Calculated properties

AM05 run on half-Heusler LuNiSb [F-43m] finished: mean atomic volume = 19.6 Å3/atom [experimental value: volume 20.04 Å³/atom (diffraction)]
DFT-PBEsol run on Ru2MoNi [P-6m2] finished: mean atomic volume = 13.2 Å3/atom
PET-OMAD-S (machine-learned potential) run on fcc Li finished: mean atomic volume = 20.2 Å3/atom [experimental value: volume 21.35 Å³/atom (diffraction)]
PBEsol+D3(BJ) run on α′-Ag3In [Pm-3m] finished: mean atomic volume = 16.9 Å3/atom [experimental value: volume 17.79 Å³/atom (diffraction)]